When ZnAs2 (P21/c) is measured, the band gap is 1.05 eV (a direct gap, at an unstated temperature, from exciton absorption spectra). With DFT-PBEsol, we obtain for monoclinic zinc diarsenide a theoretical bandgap energy of 0.24 eV.
Measurements on MnIrSn (F-43m) find a volume of 19.69 Å³/atom (diffraction). Calculations on MnIrSn in F-43m, no. 216 with DFT-HSE06 yield a volume of 19.6 Å³ per atom.
Experimentally, Pb4Ga4GeS12 (P-421c) has a volume of 23.43 Å³/atom (293 K, diffraction). With BLYP, we obtain for Pb$_4$Ga$_4$GeS$_{12}$ in P-42$_1$c, no. 114 a volume of 27.7 Å³ per atom.
In experiments on SrMn2As2 (P-3m1), the ordered moment is 3.6 μB (trigonal CaAl2Si2-type, for Mn, neutron diffraction). With r2SCAN+rVV10, we obtain for SrMn2As2 in P-3m1 a spin magnetic moment μ$_S$ on the manganese atom of 4.05 μB.
In experiments on Li2CO3 (C2/c), the formation enthalpy is -1215.9 kJ/mol, or -2.1003 eV/atom (298 K). Calculations on monoclinic lithium carbonate with BEEF-vdW, with its ensemble's spread yield an E$_{form}$ of -1.95 eV atom⁻¹.
With DFT-r2SCAN, we obtain for scheelite-type gadolinium lithium fluoride a theoretical direct band gap of 6.58 eV.
In experiments on GaSb (F-43m), the formation enthalpy is -41.7 kJ/mol, or -0.216 eV/atom (ZnS type, 298 K). With PET-OMATPES (a learned potential that was trained on r2SCAN), at its own relaxed structure and not DFT's, we obtain for gallium antimonide-I an E$_{form}$ of -0.24 eV atom⁻¹.
With r2SCAN+D3, we obtain for zirconium silicon sulfide in P4/nmm, no. 129 a shear modulus of a randomly oriented polycrystal of 99.8 GPa, an E (polycrystalline average) of 242 GPa, a ν$_{iso}$ of 0.211, a c$_{11}$ of 281 GPa, a c$_{12}$ of 75.5 GPa and a c$_{13}$ of 81.5 GPa.
As measured, MgTi2O5 (Cmcm) has a band gap of 3.4 eV (pseudobrookite). With DD-r2SCANH, we obtain for karrooite (MgTi2O5) in Cmcm (on the r2SCAN structure) a theoretical direct band gap of 5.26 eV.
Measurements on IrSb3 (Im-3) find a volume of 24.76 Å³/atom (diffraction). Calculations on skutterudite iridium triantimonide with vdW-DF2 yield a volume of 28.7 Å³ per atom.
Calculations on chalcopyrite cadmium silicon arsenide with HSE06+D3 yield a static dielectric constant ε$_0$ of 12.3.
Experiment gives Cs2HgSn3Se8 (P212121) a volume of 33.20 Å³/atom (293 K, diffraction). With PBE0, we obtain for Cs$_2$HgSn$_3$Se$_8$ in P2$_1$2$_1$2$_1$, no. 19 a volume of 37.0 Å³ per atom.